First-principles data

Task: estimate the HSE03 result for ordered InGa0.5Al0.5O3 in No. 187.
Answer: calculated largest E$_g$ near the Fermi energy 3.530 eV and calculated ε(lowest unoccupied) − ε(highest occupied) 3.530 eV

Q: What does r²SCAN give for SnGeO$_4$ in I$\bar{4}$m2?
A: The calculated largest E$_g$ near the Fermi energy is 2.001 eV and the calculated ε(lowest unoccupied) − ε(highest occupied) is 2.001 eV.

In the lab, undoped La2Ti2O7 (P21) shows an optical gap of 4.0 eV.
Task: estimate the PBEsol result for As substituting for O (site 5 of 7) in La2Ti2O7 in Cmc21 (7.14% As).
Answer: calculated largest E$_g$ near the Fermi energy 0.318 eV and calculated ε(lowest unoccupied) − ε(highest occupied) 0.000 eV

Experimentally, BiSCl (Pnma) has a band gap of 1.89 eV (SbSI type).
Q: What does HSE06@PBE give for demicheleite-(Cl) (BiSCl)?
A: The calculated largest E$_g$ near the Fermi energy is 2.507 eV and the calculated ε(lowest unoccupied) − ε(highest occupied) is 2.507 eV.

Task: estimate the mBJ result for the Vac$_{\mathrm{O}}^{×}$ defect (next to 1 Si and 2 Ti) in TiSiO$_4$ in Cmmm (24-atom supercell).
Answer: calculated largest E$_g$ near the Fermi energy 2.205 eV and calculated ε(lowest unoccupied) − ε(highest occupied) 0.764 eV

Q: What does HSE03 give for the Se$_{\mathrm{S}}^{×}$ defect (site 2 of 3) in a sheet of ZrHf$_2$SeS$_5$ (36-atom supercell)?
A: The calculated largest E$_g$ near the Fermi energy is 1.494 eV and the calculated ε(lowest unoccupied) − ε(highest occupied) is 1.494 eV.

Task: estimate the PBE result for the Vac$_{\mathrm{Hf}}^{×}$ defect in ZrHfO$_4$ in P$\bar{4}$m2 (24-atom supercell).
Answer: calculated largest E$_g$ near the Fermi energy 3.024 eV and calculated ε(lowest unoccupied) − ε(highest occupied) 0.252 eV

Experiment gives undoped AlPO4 (phase not stated) an optical gap of 8.1 eV.
Q: What does PBEsol give for the Ga$_{\mathrm{Al}}$ defect in AlPO$_4$ in I$\bar{4}$ (1 out of 5)?
A: The calculated largest E$_g$ near the Fermi energy is 5.485 eV and the calculated ε(lowest unoccupied) − ε(highest occupied) is 5.485 eV.

Q: What does HSE06 give for InAl$_3$PAs$_3$ in Pm?
A: The calculated largest E$_g$ near the Fermi energy is 2.143 eV and the calculated ε(lowest unoccupied) − ε(highest occupied) is 2.143 eV.

Experiment gives undoped ZrO2 (tetragonal, P42/nmc) a band gap of 5.8 eV.
Q: What does LDA give for the Nb$_{\mathrm{Zr}}$ defect in ZrO$_2$ in P4$_2$/nmc (1 out of 8)?
A: The calculated largest E$_g$ near the Fermi energy is 3.575 eV and the calculated ε(lowest unoccupied) − ε(highest occupied) is 0.000 eV.

Measurements on GaAlO3 (alloy, R-3c) find a band gap of 6.45 eV (film, XPS energy-loss onset).
Task: estimate the PBE result for Pb substituting for Al in GaAlO3 in R3c (1 in 8).
Answer: calculated largest E$_g$ near the Fermi energy 1.809 eV and calculated ε(lowest unoccupied) − ε(highest occupied) 0.000 eV

Task: estimate the WC result for P substituting for Se (site 1 of 2) in KNaLi2Se2 in P4mm (under +1% of biaxial strain in the (001) plane, 25% P).
Answer: calculated largest E$_g$ near the Fermi energy 1.469 eV and calculated ε(lowest unoccupied) − ε(highest occupied) 0.000 eV

Task: estimate the PBEsol result for a neutral S-on-Se antisite in Cd2SSe in P-4m2 (32-atom cell).
Answer: calculated largest E$_g$ near the Fermi energy 0.710 eV and calculated ε(lowest unoccupied) − ε(highest occupied) 0.710 eV

Q: What does PBEsol give for the Vac$_{\mathrm{Sc}}^{×}$ defect in AlInScN$_3$ in P$\bar{3}$m1 (48-atom supercell) (remark: doubtful: the moment doesn't fit the electron count, so bands are partly filled on this k-mesh)?
A: The calculated largest E$_g$ near the Fermi energy is 1.480 eV and the calculated ε(lowest unoccupied) − ε(highest occupied) is 0.000 eV.

Task: estimate the revTPSS result for Mo$_4$SSe$_7$ in Pm.
Answer: calculated largest E$_g$ near the Fermi energy 0.822 eV and calculated ε(lowest unoccupied) − ε(highest occupied) 0.822 eV

Task: estimate the HSE06@PBE result for Na$_2$CO$_3$ in P$\bar{1}$.
Answer: calculated largest E$_g$ near the Fermi energy 5.669 eV and calculated ε(lowest unoccupied) − ε(highest occupied) 5.669 eV

When undoped SnS (orthorhombic distorted rocksalt) is measured, the band gap is 1.1 eV.
Q: What does PBE give for Au substituting for Sn in rock-salt SnS in Fm-3m (1 in 16)?
A: The calculated largest E$_g$ near the Fermi energy is 0.238 eV and the calculated ε(lowest unoccupied) − ε(highest occupied) is 0.000 eV.

Task: estimate the HSE06 result for the F$_{\mathrm{C}}$ defect in a sheet of C (1 out of 32) (remark: doubtful: the step to a band edge, which was taken from another method's bands, may not hold here).
Answer: calculated largest E$_g$ near the Fermi energy 1.609 eV and calculated ε(lowest unoccupied) − ε(highest occupied) 1.609 eV

Experiment gives undoped KI (rocksalt, Fm-3m) a band gap of 6.2 eV.
Q: What does HSE06@PBE give for the Br$_{\mathrm{I}}$ defect in CsCl-type KI (1 out of 16)?
A: The calculated largest E$_g$ near the Fermi energy is 4.351 eV and the calculated ε(lowest unoccupied) − ε(highest occupied) is 4.351 eV.

Measurements on Al2CoO4 (Fd-3m) find a band gap of 3.9 eV (powder, nanostructure, diffuse reflectance).
Q: What does r2SCAN+rVV10 give for the Cu$_{\mathrm{Co}}$ defect in Al$_2$CoO$_4$ spinel (1 out of 8) (remark: doubtful: the moment doesn't fit the electron count, so bands are partly filled on this k-mesh)?
A: The calculated largest E$_g$ near the Fermi energy is 2.178 eV and the calculated ε(lowest unoccupied) − ε(highest occupied) is 0.000 eV.

When undoped AlP (F-43m) is measured, the band gap is 2.45 eV (300 K).
Q: What does PBEsol give for the Zn$_{\mathrm{Al}}$ defect in cubic AlP (1 out of 27)?
A: The calculated largest E$_g$ near the Fermi energy is 1.413 eV and the calculated ε(lowest unoccupied) − ε(highest occupied) is 0.000 eV.

Q: What does PW91 give for Al$_3$Ga$_2$InN$_6$ in Cm?
A: The calculated largest E$_g$ near the Fermi energy is 2.010 eV and the calculated ε(lowest unoccupied) − ε(highest occupied) is 2.010 eV.

Q: What does PBE0 give for the Vac$_{\mathrm{S}}^{×}$ defect in Ga$_3$InSe$_3$S in P3m1 (32-atom supercell) (remark: doubtful)?
A: The calculated largest E$_g$ near the Fermi energy is 1.164 eV.

Q: What does HSE06 give for a neutral Te interstitial in Al2CTe in R3m (28-atom cell)?
A: The calculated largest E$_g$ near the Fermi energy is 0.594 eV and the calculated ε(lowest unoccupied) − ε(highest occupied) is 0.594 eV.